At the PBEsol level, PbHfO3 in R3m shows a volume of 14.2 Å³ per atom. Measurements on PbHfO3 (Pbam) find a volume of 13.97 Å³/atom (diffraction).

At the r2SCAN level, YRh2Sn in I4/mmm (+4.5% shear strain between [110] and [001]) shows a density of states within about 0.2 eV of the Fermi level of 0.376 states/eV per atom, a mean Fermi velocity of 5.650 10⁵ m/s, an energy relative to the unstrained cell of 7.584 meV/atom and a shear stress of 2.988 GPa.

According to PBEsol, Al5NAs3Sb in Cm has a volume of 20.6 Å³ per atom.

At the HSE12 level, PtAg3 in Pm-3m shows a volume of 16.8 Å³ per atom.

According to OFR2, MgZr2Rh3 in P4/mmm has a density of states within about 0.2 eV of the Fermi level of 0.581 states/eV per atom.

According to B3LYP, In2TeS in Pmn21 (-1% uniaxial strain along [001]) has a calculated band gap of 2.20 eV.

At the HISS level, SiSn in Pmna shows a volume of 26.1 Å³ per atom.

At the PBEsol level, hcp Pb in P63/mmc (started as hcp) shows a volume of 29.7 Å³ per atom. In experiments on Pb (P63/mmc), the volume is 29.31 Å³/atom (diffraction).